Computed values

trigonal Cd3MgS3Te [P3m1], at the lattice parameters of MgZn3S3Te by HSE06 → theoretical Eg^dir 0.901 eV
tetragonal InCoMn2N [P4/mmm], biaxially strained by -2% in the (001) plane by r2SCAN (remark: doubtful: the result may owe much to the strain of another method's geometry) → near-Fermi-level density of states (DOS, window half-width ≈ 0.2 eV) 0.492 states/eV per atom, spin polarisation of the electronic states near the Fermi level -27.24 %, largest atomic spin magnetic moment 2.113 μB
hexagonal Tl3Pd2Y [P6/mmm] by PBEsol → bulk modulus B 88 GPa
orthorhombic HfYNO2 [I2_12_12_1] by PBEsol → bulk modulus B 195 GPa
tetragonal Cu3TiZr2 [P4/mmm] by HSE06 → theoretical band gap 0.00 eV
tetragonal Pd4Pt3Fe8Mn [P4mm] by TM (remark: doubtful: it includes the strain energy of another functional's geometry) → E_form -0.07 eV/atom
TiNb11 [Cmmm], -3% uniaxial strain along [100] by HSE06 → near-Fermi-level density of states (DOS, window half-width ≈ 0.4 eV) 1.145 states/eV per atom
orthorhombic magnesium silicon nitride [Pna2_1] by MN15 → strong-absorption onset (α = 10 μm⁻¹) 8.354 eV, optical reflectivity at a wavelength of 589 nm 9.104 %, RI at 589 nm 1.864, imaginary part of the refractive index at 589 nm 0.000, RI at 193 nm 2.104, imaginary part of the refractive index at 193 nm 0.000
tetragonal dimolybdenum nitride by PBEsol → V/N 11.8 Å3/atom [experimental value: volume 11.76 Å³/atom (diffraction)]
CrTa4NbB6 [P2/m] by r2SCAN → ΘD (elastic) 564.5 K
tetragonal Bi2SnMg [I-42d] by PET-OMAD-S (machine-learned potential) → E_form 0.03 eV/atom
tetragonal Cu4Zr3Sc [I4/mmm], I4/mmm-type order, 42% pairs of dissimilar atoms by r2SCAN → E_form -0.13 eV/atom
tetragonal Fe2NpSi2 [I4/mmm], under biaxial strain of +4.5% in the (001) plane, other dimensions fixed by MACE-MPA-0 (machine-learned potential) → energy relative to the unstrained structure 55.67 meV/atom, ⟨σ∥⟩ (tension positive) 12.04 GPa
hexagonal Pt2Si3 [P6_3/mmc], ε_[11-20] = -0.5%, uniaxial by r2SCAN → theoretical band gap 0.00 eV
trigonal PbSbAsO6 [P312], at the lattice parameters of BaSbAsO6 by GW (G₀W₀@r²SCAN) → theoretical band gap 4.40 eV
triclinic SnCd2Pb2Se5 [P-1], at 2 GPa by SG4 → conduction-band effective mass 0.30 mₑ